Simulation summary

compound	space group	system	experiment	functional	remark	result
4H-SZn	P6₃mc, #186	+1.6% uniaxial deformation along [0001]	unstrained SZn (F-43m): thermal conductivity = 27 W/(m K) (m-SZn grade); unstrained SZn (wurtzite, P63mc): thermal conductivity = 27 W/(m K) (in the basal plane); unstrained SZn (zincblende, F-43m): thermal conductivity = 0.26 W/(cm K), or 26 W/(m K) (300 K)	r2SCAN	-	orientation-averaged phonon thermal conductivity at room temperature 28.49 W/m-K; κ_L (⊥ c, 300 K) 29.29 W/m-K; phonon thermal conductivity along the c-axis at room temperature 26.91 W/m-K; direction-averaged lattice contribution to the thermal conductivity at room temperature with every element isotopically pure 30.82 W/m-K
Al₆N₅P	P31m, #157	under biaxial strain of +1.2% in the (0001) plane	-	PET-OMAD-S (machine-learned potential)	-	orientation-averaged phonon thermal conductivity at room temperature 59.62 W/m-K; κ_L (⊥ c, 300 K) 56.70 W/m-K; phonon thermal conductivity along the c-axis at room temperature 65.45 W/m-K; direction-averaged lattice contribution to the thermal conductivity at room temperature with every element isotopically pure 59.64 W/m-K
SnS2	R-3m	-	SnS2 (P-3m1): thermal conductivity = 3.45 W/(m K) (nanostructure, 16 nm, in the basal plane, 295 K, microfabricated thermoelectric measurement platform)	r2SCAN+D3(BJ)	doubtful	orientation-averaged phonon thermal conductivity at room temperature 9.881 W/m-K; κ_L (⊥ c, 300 K) 14.33 W/m-K; phonon thermal conductivity along the c-axis at room temperature 0.991 W/m-K; direction-averaged lattice contribution to the thermal conductivity at room temperature with every element isotopically pure 10.12 W/m-K
LiMgO₃Tl	Imm2, #44	-	-	r2SCAN	-	orientation-averaged phonon thermal conductivity at room temperature 6.704 W/m-K; direction-averaged lattice contribution to the thermal conductivity at room temperature with every element isotopically pure 6.725 W/m-K